ZrCl4 (P2/c): theory against experiment

Volume: calculated: PBE0 35.1 Å³/atom; BEEF-vdW 30.77 Å³/atom; DFT-r2SCAN 29.46 Å³/atom; MACE-MPA-0+D3(BJ) (machine-learned potential) 28.43 Å³/atom; HSE06+D3 26.85 Å³/atom; SCAN 28.54 Å³/atom; PET-MAD-S 1.6+D3(BJ) (machine-learned potential) 27.37 Å³/atom; DFT-PBEsol 30.52 Å³/atom; rev-vdW-DF2 27.14 Å³/atom; HSEsol 30.8 Å³/atom; DFT-PBE 35.7 Å³/atom; vdW-DF3-opt2 26.87 Å³/atom; DFT-HSE06 35.12 Å³/atom; optB86b-vdW 27.3 Å³/atom | experiment: 27.82 Å³/atom (diffraction)